Simulation summary

Compound & Space group & System & observed & Theory & Remark & Result \\
\hline
Ti$_3$FeRh$_2$ intermetallic & P4/mmm, tetragonal & fixed Zr$_3$FeRh$_2$ cell & - & PBEsol+DMFT & - & largest lasting moment of a d shell in the paramagnet 1.056 μB; largest instantaneous moment of a d shell 2.008 μB; mass enhancement of the quasiparticles 1.782 \\
CuAu$_2$AgIn intermetallic & P3m1, trigonal & - & - & LDA & - & density of states within about 0.2 eV of the Fermi level 0.290 states/eV per atom \\
La$_2$AgCd$_3$ intermetallic & P$\bar{6}$m2, hexagonal & at 1.5 GPa & - & r²SCAN & - & lowest optical phonon at the zone centre (negative if imaginary) 55.17 cm⁻¹ \\
barium palladium oxide (BaPdO$_3$) & C2/m, monoclinic & - & - & GGA-PBEsol & - & energy of formation -1.56 eV per atom \\
Mg$_2$TaIn intermetallic & P4/mmm, tetragonal & fixed Mg$_2$HfIn cell & - & r²SCAN & - & resistivity from phonons at 300 K (in the basal plane) 15.10 μΩ cm; resistivity from phonons at 300 K (along c) 15.45 μΩ cm; electron-phonon coupling constant λ 0.168; electrons' mean free path at 300 K 14.84 nm \\
vanadium tungsten cobalt antimonide (VWCo$_2$Sb$_2$) & P$\bar{4}$m2, tetragonal & - & - & TM & - & net moment 0.49 μB per atom \\
palladium nickel silicide (PdNiSi) & P4$_2$/mmc, tetragonal & - & - & r²SCAN & - & density 7.728 g/cm³; mean distance to the nearest neighbour 2.382 Å; lattice constant a 3.803 Å; lattice constant c 5.741 Å; mean distance from the Pd site to its 4 nearest neighbours 2.382 Å \\
InPO4 & Cmmm & +5.4% shear strain between [010] and [100] & - & GGA-PBEsol & without LO-TO splitting & top optical phonon 841 cm⁻¹ \\
PdSe2 & Pbca & +2% uniaxial strain along [100] & unstrained PdSe2 (Pbca): band gap = 0.4 eV (powder, resistivity) & optPBE-vdW & - & calculated band gap 0.00 eV \\
Nb$_3$AsP$_2$ & Fdd2, orthorhombic & - & - & GAM & - & shear modulus (Hill average) 113.2 GPa; Young's modulus (Hill average) 282.0 GPa; Poisson's ratio (Hill average) 0.245; longitudinal speed of sound in a polycrystal 6.733 km/s; transverse speed of sound in a polycrystal 3.913 km/s; elastic Debye temperature 517.8 K \\
ZrSn2Se6 & R-3 & - & - & SCAN+rVV10 & - & calculated band gap 0.28 eV \\
Sr$_2$CdPAs & P2$_1$/m, monoclinic & - & - & TASK & - & mean electron mass 0.35 electron masses \\
lutetium yttrium oxide (Lu$_5$YO$_9$) & P31m, trigonal & - & - & r²SCAN & - & mean electron mass 0.44 electron masses \\
LiNbO3-type zinc metagermanate & R3c, rhombohedral & - & - & HSE06+BSE & - & refractive index at 589 nm with excitons 2.111 \\
strontium calcium sulfide (Sr$_3$CaS$_4$) & P4/mmm, tetragonal & - & - & r²SCAN & - & hole mass (harmonic mean over directions) 0.557 m_e \\
Cs$_2$SnCl$_2$I$_2$ & I4/mmm, tetragonal & +1.6% (100) biaxial strain & - & r²SCAN & without LO-TO splitting & top optical phonon 112 cm⁻¹ \\
TiAu$_4$Al intermetallic & Cmmm, orthorhombic & - & - & MACE-MPA-0 (machine-learned potential) & - & lowest optical phonon at the zone centre (negative if imaginary) 41.48 cm⁻¹ \\
RuNiCuAl$_2$ intermetallic & I4mm, tetragonal & - & - & GGA-PBEsol & - & density of states within about 0.2 eV of the Fermi level 0.443 states/eV per atom; shear modulus (Hill average) 92.38 GPa; Young's modulus (Hill average) 237.6 GPa; elastic constant C11 266.9 GPa; elastic constant C12 145.7 GPa; elastic constant C13 143.9 GPa \\
MgScHf intermetallic & P4/nmm, tetragonal & - & - & MACE-MPA-0 (machine-learned potential) & without LO-TO splitting & top optical phonon 217 cm⁻¹ \\
CaFI & P4/nmm, tetragonal & - & - & HSE & - & calculated smallest direct gap 5.602 eV \\
Mg$_2$HgZnTe$_2$S$_2$ & Fmm2, orthorhombic & - & - & PBEsol+U & - & volume 26.8 Å³ per atom \\
TaMo$_3$ intermetallic & Immm, orthorhombic & - & - & LDA & - & density of states within about 0.4 eV of the Fermi level 0.517 states/eV per atom \\
zinc mercury telluride (ZnHg$_2$Te$_3$) & I$\bar{4}$m2, tetragonal & - & - & GGA-PBEsol & without LO-TO splitting & top optical phonon 171 cm⁻¹ \\
calcium indium phosphide (CaIn$_2$P$_2$) & R$\bar{3}$m, rhombohedral & - & - & PBEsol on HSE06 bands + SOC & - & electron mobility at 300 K (mean over directions) 378.3 cm²/(V s); electron mobility at 300 K (in the basal plane) 341.6 cm²/(V s); electron mobility at 300 K (along c) 451.7 cm²/(V s); hole mobility at 300 K (mean over directions) 356.1 cm²/(V s); hole mobility at 300 K (along c) 793.2 cm²/(V s) \\